Computed values

1. hexagonal VPd3 (P63/mmc): DFT (r2SCAN) bulk elastic modulus 186 GPa [measured: VPd3 (I4/mmm): bulk modulus = 180.3 GPa (ultrasonic sound velocities at 10 MHz)]